First-principles data

B2 NiMn (space group Pm-3m), +2% biaxial strain in the (001) plane / DFT (LDA) / volume 11.5 Å³/atom; vs expt.: unstrained NiMn (Pm-3m): volume 13.23 Å³/atom (diffraction)
LiAuSb (space group P4/nmm) / DFT (LDA) / volume 21.1 Å³/atom
Zr2Ga (space group I4/mcm) / DFT-PBE / volume 20.5 Å³/atom; vs expt.: volume 20.39 Å³/atom (diffraction)
HfTiBr5Cl3 (space group P1) / PET-OMAD-S+D3(BJ) (machine-learned potential) / volume 26.8 Å³/atom
In2AlAs3 (space group I-4m2) / DFT-r2SCAN / volume 26.5 Å³/atom
Sr3ZrTi2O9 (space group P4/mmm), -1% biaxial strain in the (110) plane / MACE-MPA-0 (machine-learned potential) / volume 13.0 Å³/atom
KRbAu2O4 (space group Amm2) / PET-MAD-S 1.6+D3(BJ) (machine-learned potential) / volume 20.0 Å³/atom
Ag4MnSeO6 (space group C2/c) / PBE+U / volume 13.5 Å³/atom
BC8 Sn / PET-MAD-S 1.6 (machine-learned potential) / volume 32.2 Å³/atom; vs expt.: Sn (I41/amd): volume 27.05 Å³/atom (diffraction)
Sr4V2O9 (space group P63/m) / PBE+U / volume 15.0 Å³/atom
HfSiO4 (space group P-4m2), at 5 GPa / DFT-PBE / volume 10.0 Å³/atom; vs expt.: HfSiO4 (I41/amd) at ambient pressure: volume 10.73 Å³/atom (diffraction)
B1 GaN / DFT-r2SCAN / volume 9.5 Å³/atom; vs expt.: GaN (P63mc): volume 11.52 Å³/atom (diffraction)
HfWTi2O8 (space group Pmmm) / DFT-PBE / volume 11.5 Å³/atom
AsSe (space group Fm-3m) / DFT-PBEsol / volume 21.6 Å³/atom; vs expt.: AsSe (P21/c): volume 26.61 Å³/atom (diffraction)
Ti3TaNb2C6 (space group P-6m2) / DFT-PBEsol / volume 11.4 Å³/atom
Zn3GeO4 (space group R3m), +1% biaxial strain in the (0001) plane / vdW-DF2 / volume 13.8 Å³/atom